Calculated properties

formula & space group & system & theory & remark & result & experimental value \\
\hline
HfRuNiAl & F-43m & - & DFT-HSE06 & without LO-TO splitting & top optical phonon 280 cm-1 & - \\
CmCo₂ & Fd3̄m & in the CmPt2 lattice & PBEsol+SOC & - & density of states within about 0.2 eV of the Fermi level 1.558 states/eV per atom; largest spin moment on one atom 6.193 μB; largest orbital moment on one atom, in size 0.154 μB & - \\
TlCuHfSe₃ & Cmcm & - & DFT-r2SCAN & - & volume 23.9 Å³/atom & - \\
ordered Ta₄Al₀.₅Ga₀.₅Ge & P422 & +2.4% biaxial (001) strain at constant perpendicular cell length & AM05 & - & density of states within about 0.4 eV of the Fermi level 0.633 states/eV per atom & - \\
Al2S3 & C2/m & - & rSCAN & doubtful: it includes the strain energy of another functional's geometry & energy relative to the I41md structure 5.76 meV/atom & - \\
ordered Mg₀.₅Hg₀.₅Se₀.₇₅Te₀.₂₅ & P3m1 & - & r2SCAN+D4 & - & volume 29.3 Å³/atom & - \\
BaLuO₆I & P312 & - & DFT-HSE06 & - & energy of formation -1.95 eV/atom & - \\
Ga₂SiTe & I4̄2d & +2% [001] uniaxial strain, lateral dimensions fixed & mTASK & - & calculated smallest direct gap 1.917 eV & - \\
Ge5SSe2Te2 & Cm & - & DFT-HSE06 & - & energy of formation -0.11 eV/atom & - \\
K2ScSbS4 & P2/m & - & SevenNet-0+D3(BJ) (machine-learned potential) & - & shear modulus (Hill average) 20.37 GPa; Young's modulus (Hill average) 52.70 GPa; highest zone-centre vibration of the computed cell 264.0 cm⁻¹; Poisson's ratio (Hill average) 0.293; longitudinal speed of sound in a polycrystal 4.635 km/s; transverse speed of sound in a polycrystal 2.506 km/s & - \\
Cs₂Pd₂PtSe₄ & Fmmm & biaxial ε∥ = +0.75%, (010) plane & HLE17 & - & calculated band gap 1.23 eV & - \\
LiBa2NS & P4/mmm & - & PET-OMat-S (machine-learned potential) & without LO-TO splitting & top optical phonon 498 cm-1 & - \\
Hf₄CoSi & I422 & - & LAK & doubtful: it includes the strain energy of another functional's geometry & energy of formation -0.34 eV/atom & - \\
NaYSSe & R3m & - & MACE-MPA-0 (machine-learned potential) & - & energy of formation -1.79 eV/atom & - \\
Ti₂Co & I4/mmm & external pressure of 4 GPa & DFT-HSE06 & - & lowest optical phonon at the zone centre (negative if imaginary) 237.0 cm⁻¹ & - \\
Y₃AlSb₄ & R3m & - & MS-PBEl & doubtful & hole mass (harmonic mean over directions) 0.366 m_e & - \\
CsBe₄P₃ & P4/mmm & +2% axial strain in the [100] direction & QSGW & - & calculated band gap 1.69 eV & - \\
Ag₅Sn & C2 & - & DFT-PBEsol & - & bulk modulus 108 GPa & - \\
AsSeI & P2₁/m & - & TASK & - & calculated band gap 1.65 eV & - \\
HfTiWPd & P4mm & - & SevenNet-0 (machine-learned potential) & - & energy of formation -0.44 eV/atom & - \\
FrAgO2 & Cmcm & - & DFT-PBEsol & - & static permittivity 7.4 & - \\
ordered Ba₀.₈Sr₀.₂Te & R3̄m & - & DFT-HSE06 & - & calculated band gap 2.34 eV & - \\
NaN₃ (sodium azide) & R3̄m & R3m symmetry prior to optimization & optPBE-vdW & - & calculated smallest direct gap 4.365 eV & - \\
C49 zirconium disilicide & - & - & DFT-r2SCAN & - & lattice constant a 3.688 Å; lattice constant b 14.86 Å; lattice constant c 3.666 Å; density 4.870 g/cm³; mean distance to the nearest neighbour 2.571 Å; shortest distance from Si to its first shell of neighbours 2.391 Å & a = 3.706, b = 14.735, c = 3.672 Å (diffraction, on the paper's own axes), density = 4880 kg/m³, or 4.88 g/cm³ (orthorhombic) \\
MgZnSnO4 & Imma & - & DFT-r2SCAN & - & lattice constant a 6.007 Å; lattice constant b 6.220 Å; lattice constant c 8.586 Å; density 5.639 g/cm³; mean distance to the nearest neighbour 2.015 Å & - \\
NbVO₅ & P2₁/m & - & r2SCAN+D3(BJ) & - & highest zone-centre vibration of the computed cell 1005 cm⁻¹; energy of mixing from V2O5 and Nb2O5 in the P21/m structure 35.98 meV/atom & - \\
IrRuO₄ & Cmmm & superlattice period 1 + 1 & DFT-PBEsol & - & calculated band gap 0.00 eV & - \\
PtNiGeSi & Pmm2 & external pressure of 5 GPa & DFT-PBEsol & - & lowest optical phonon at the zone centre (negative if imaginary) 135.0 cm⁻¹ & - \\
ScZnGa₅ & P4/mmm & - & HISS & - & density of states within about 0.2 eV of the Fermi level 0.269 states/eV per atom & - \\
Rb₃WO₃F₃ & R3 & - & DFT (LDA) & - & calculated band gap 4.48 eV & - \\
Sb₃O₄I & P4/mmm & - & MACE-MPA-0 (machine-learned potential) & - & elastic constant C44 18.80 GPa; Poisson's ratio (Hill average) 0.322; longitudinal speed of sound in a polycrystal 4.317 km/s; transverse speed of sound in a polycrystal 2.213 km/s; elastic Debye temperature 281.2 K & - \\
In₄GeBi₂S & I4̄2m & - & DFT-HSE06 & - & energy of formation -0.13 eV/atom & - \\